First-principles data

In the lab, MgMn2O4 (phase not stated) shows a saturation moment per atom of 0.029 μB (4.2 K, approximate). r2SCAN+U predicts that magnesium manganite (MgMn2O4) [I41/a] has a largest atom-resolved magnetic moment of 3.33 Bohr magnetons, a μ_0M_s of 0.00 T and an energy gain of the FM state over the most stable alternative spin configuration of -13.2 meV per magnetic atom.
DFT-r2SCAN predicts that Sn2AuCoZr2 [I-42d] has a net magnetic moment μ of 0.0 μB per atom.
PBEsol against the same structure gives calcium borohydride (Ca(BH4)2) [P3121] (compare: structure) a ΔE (PBEsol) with respect to the trial's reported lower-lying structure of 18 meV per atom.
DFT-r2SCAN predicts that BeYB2 [P63/mmc] has an enthalpy of formation of -0.2 eV per atom.
DFT-r2SCAN gives PbPt7PdRe [I4/mmm] an enthalpy of formation of -0.1 eV per atom.
In experiments on LuCo4B (P6/mmm), the saturation moment per atom is 0.357 μB. DFT-r2SCAN predicts that LuCo4B [P6/mmm] has a largest atom-resolved magnetic moment of 1.96 Bohr magnetons, a μ_0M_s of 0.78 T, a magnitude of the spin polarization at the Fermi level of 53 % and an energy gain of the FM state over the most stable alternative spin configuration of 3 meV per magnetic atom.
r2SCAN+rVV10 gives CuSb [P63/mmc] a mean atomic volume of 19 Å³ per atom.
r2SCAN+U gives potassium fluorotitanate (K2TiF6) [P-3m1] an enthalpy of formation of -3.5 eV per atom.
HSE06+D3 predicts that MgCaP2Se6 [R3] has a net magnetic moment μ of 0.0 μB per atom.
In experiments on CrCl3 (R-3), the optical gap is 1.76 eV (single crystal, low-temperature absorbance). PBEsol+DMFT at 600 K, paramagnetic gives BiI3-type chromium trichloride (double counting: following, kelvin: 600) a paramagnetic DFT+DMFT gap of 2.1 eV, a largest long-time local moment (z component, paramagnetic DMFT) of 3.0 Bohr magnetons and a largest DMFT instantaneous local moment m_inst along the spin quantisation axis of 3.21 Bohr magnetons.
DFT-r2SCAN gives GaZnCa [P63/mmc] a density ρ of 4.57 g/cc, an atomization energy per atom of 2.59 eV per atom and an electronic DOS g(E_F) of 0.42 per eV per atom.
DFT-HSE06 predicts that gallium monoxide (GaO) [P63/mmc] has an enthalpy of formation of -1.5 eV per atom.